Simulation summary

[PBEsol] TiNi4S4 in I-42m: density of states within about 0.2 eV of the Fermi energy = 0.785 states/eV per atom, Voigt–Reuss–Hill shear modulus = 38.87 GPa, E_Hill = 105.6 GPa, elastic stiffness c11 = 170.2 GPa, elastic stiffness c12 = 96.00 GPa, elastic stiffness c13 = 105.2 GPa
[HSE06] Ni2AuIn2 in P3m1, #156, P = 8 GPa: density of states within about 0.2 eV of the Fermi energy = 0.335 states/eV per atom
[LDA] PbCO3 in Pmmn, #59, P = 4 GPa: average volume per atom = 11 Å³/atom; vs measured: PbCO3 (Pnma) at ambient pressure: volume 13.50 Å³/atom (diffraction)
[r²SCAN] Ta4Nb5 in P-3m1: average volume per atom = 18 Å³/atom
[PET-MAD-S 1.6 (machine-learned potential)] Sn5S2SeTe2 in R-3m (remark: without LO-TO splitting): highest optical phonon frequency at Γ = 191 1/cm
[PBEsol] CuVO3 in Im-3, #204, under biaxial strain of -0.8% in the (111) plane: density of states within about 0.4 eV of the Fermi energy = 0.542 states/eV per atom, energy difference ΔE with respect to the unstrained lattice = 1.496 meV atom⁻¹, average of the two in-plane principal stresses (tension taken as positive) = -2.799 GPa
[LDA] InN in P42/mnm, #136: average volume per atom = 16 Å³/atom; vs measured: InN (P63mc): volume 15.39 Å³/atom (diffraction)
[PET-OMat-S (machine-learned potential)] YCoF5 in C2/c, #15 (remark: without LO-TO splitting): highest optical phonon frequency at Γ = 523 1/cm
[WC] FeAu in Pm-3m, #221 (remark: not the ground state; doubtful: it includes the strain energy of another functional's geometry): ΔE relative to P4/mmm = 77.92 meV atom⁻¹
[HSE06] Zn3Al3Si2TaO14 in P321, #150: calculated bandgap energy = 5.1 eV
[r²SCAN] Nb11Ta in Cmmm, at 9 GPa: c lattice constant = 6.504 Å, D_calc = 9.677 g/cc, ⟨dNN⟩ = 2.797 Å, ΔV/V0 = -4.571 %
[r2SCAN+SOC] FePt in R-3m, #166: total magnetic moment per atom = 1.7 Bohr magnetons per atom; vs measured: FePt (P4/mmm): saturation moment per atom 1.7 μB (magnetization)